Simulation summary

We ran PET-OMAD-S (machine-learned potential) on Be (P63/mmc) and found that its volume is 7.8 Å3/atom. When it is measured, the volume is 8.11 Å³/atom (diffraction).
When tetragonal ScTiRu2 (P4/mmm, #123) is calculated with PBE, the volume is 15.5 Å3/atom.
We ran PBE on cubic TiC and found that its volume is 10.2 Å3/atom. In the lab, TiC (Fm-3m) shows a volume of 10.13 Å³/atom (diffraction).
We ran PBEsol on antiperovskite Ca3NSb and found that its volume is 22.3 Å3/atom. Experimentally, it has a volume of 22.87 Å³/atom (diffraction).
When α-LiMgN (F-43m, #216) is calculated with PBEsol, the volume is 10.2 Å3/atom.
We ran PBEsol on tetragonal InBN2 (P-4m2, #115) (biaxial ε_∥ = -0.5%, (001) plane) and found that its volume is 9.8 Å3/atom.
When CrB-type NbB is calculated with PBEsol, the volume is 11.2 Å3/atom. Experiment gives it a volume of 11.39 Å³/atom (diffraction).
When orthorhombic CuAgO (Cmme, #67) is calculated with PBEsol, the volume is 14.6 Å3/atom.
When anatase TiO2 is calculated with r2SCAN, the volume is 11.5 Å3/atom. In the lab, it shows a volume of 11.35 Å³/atom (298 K, diffraction).
When tetragonal Al3P2As (I-4m2, #119) is calculated with GFN1-xTB (tight binding), the volume is 21.5 Å3/atom.
We ran PBE on B2 RuGa (Pm-3m, #221) and found that its volume is 14.0 Å3/atom. As measured, it has a volume of 13.64 Å³/atom (diffraction).
We ran r2SCAN on hcp Cd (P6_3/mmc, #194) (+1.6% [0001] uniaxial strain) and found that its volume is 22.3 Å3/atom. Experimentally, unstrained Cd (P63/mmc) has a volume of 21.59 Å³/atom (diffraction).
When orthorhombic CdCl2 (Pnnm, #58) is calculated with PBE, the volume is 26.1 Å3/atom. In experiments on CdCl2 (R-3m), the volume is 24.94 Å³/atom (diffraction).
When trigonal Al3PAs2 (P3m1, #156) (biaxial ε_∥ = -2%, (10-10) plane) is calculated with PET-OMat-S+D3(BJ) (machine-learned potential), the volume is 21.3 Å3/atom.
When fluorite-type SrCl2 (Fm-3m) is calculated with PBEsol, the volume is 27.5 Å3/atom. In experiments on SrCl2 (Fm-3m), the volume is 28.23 Å³/atom (diffraction).
We ran PBE on Al (Fm-3m) and found that its volume is 16.5 Å3/atom. In the lab, it shows a volume of 16.60 Å³/atom (diffraction).
We ran PET-MAD-S 1.6 (machine-learned potential) on 3C-SiC (-2.4% [110] uniaxial strain) and found that its volume is 10.2 Å3/atom. Experiment gives unstrained SiC (F-43m) a volume of 10.35 Å³/atom (diffraction).
When trigonal HfWTiC3 (P3m1, #156) is calculated with r2SCAN, the volume is 10.9 Å3/atom.
We ran MS2 on zinc-blende BeS (F-43m) (+3% uniaxial strain along [111]) and found that its volume is 14.5 Å3/atom.
We ran PBE on wurtzite ZnO (P63mc) (-1% biaxial strain in the (0001) plane) and found that its volume is 12.3 Å3/atom. In the lab, unstrained ZnO (P63mc) shows a volume of 11.90 Å³/atom (293 K, diffraction).
We ran LDA on rhombohedral BaHgO2 (R-3m, #166) (biaxial ε_∥ = -0.5%, (0001) plane) and found that its volume is 21.8 Å3/atom. Experimentally, unstrained BaHgO2 (P6322) has a volume of 20.59 Å³/atom (diffraction).
We ran TPSS on orthorhombic Sr2PdO3 (Immm, #71) and found that its volume is 15.3 Å3/atom. When it is measured, the volume is 15.10 Å³/atom (diffraction).
When LiMg (P4/mmm) (1 + 1 superlattice) is calculated with PET-OMAD-S (machine-learned potential), the volume is 19.8 Å3/atom.
We ran PET-OMAD-S (machine-learned potential) on C15 CaPd2 and found that its volume is 18.3 Å3/atom.
We ran PBEsol on cubic ordered Zn0.75Cd0.25Se (P-43m, #215) and found that its volume is 23.8 Å3/atom.
We ran PBEsol on FeSi-type PtAl (at 3 GPa) and found that its volume is 14.2 Å3/atom.
We ran LDA on zircon-type LuVO4 and found that its volume is 12.2 Å3/atom. Measurements on LuVO4 (I41/amd) find a volume of 12.80 Å³/atom (298 K, diffraction).
We ran MACE-MPA-0+D3(BJ) (machine-learned potential) on antiperovskite K3AuO (biaxial ε_∥ = -1%, (001) plane) and found that its volume is 27.2 Å3/atom. In the lab, unstrained K3AuO (Pm-3m) shows a volume of 28.78 Å³/atom (diffraction).
When PbSb2O6-type CaSb2O6 (P-31m, #162) is calculated with r2SCAN, the volume is 13.4 Å3/atom. Measurements on CaSb2O6 (P-31m) find a volume of 13.27 Å³/atom (294 K, diffraction).
We ran PBE on δ′-LiAl3 and found that its volume is 16.3 Å3/atom.
We ran PBE+D3(BJ) on HfSeTe (R3m) and found that its volume is 26.8 Å3/atom.
We ran LDA on tetragonal In2GaN3 (I4/mmm, #139) and found that its volume is 11.4 Å3/atom.